First-principles data

- 6R-PbI2 in #166: rev-vdW-DF2 cell volume per atom 42.8 Å³ per atom [experiment: volume = 41.84 Å³/atom (diffraction)]
- Cs2KBi in #194: r2SCAN+rVV10 cell volume per atom 51.7 Å³ per atom
- Lu4RuOs in #65: r2SCAN cell volume per atom 22.9 Å³ per atom
- Ag5Ba2YS6 in #12: r2SCAN cell volume per atom 23.3 Å³ per atom
- RaGaSiH in #186: r2SCAN cell volume per atom 22.0 Å³ per atom
- Na2SnF6 in #87: r2SCAN+rVV10 cell volume per atom 17.4 Å³ per atom
- Be3Al3C3N in R-3m: r2SCAN cell volume per atom 9.2 Å³ per atom
- SrMgAsH in P3m1: r2SCAN cell volume per atom 20.4 Å³ per atom
- Na4AuPbSb in R3m: r2SCAN cell volume per atom 26.5 Å³ per atom
- CaAlTeBr3 in #156: r2SCAN cell volume per atom 34.2 Å³ per atom
- Na2(BF4)(BH4) in #1: r2SCAN cell volume per atom 10.5 Å³ per atom
- Na3AuO in Pm-3m: r2SCAN cell volume per atom 18.7 Å³ per atom
- NaMo2Te4F in #194: r2SCAN+rVV10 cell volume per atom 24.1 Å³ per atom
- Zr2Al in I4/mcm: r2SCAN cell volume per atom 21.0 Å³ per atom
- Ba2WO5 in #12, spin-restricted: r2SCAN cell volume per atom 15.3 Å³ per atom
- ordered Ba0.5Sr0.5O in #166: r2SCAN cell volume per atom 19.2 Å³ per atom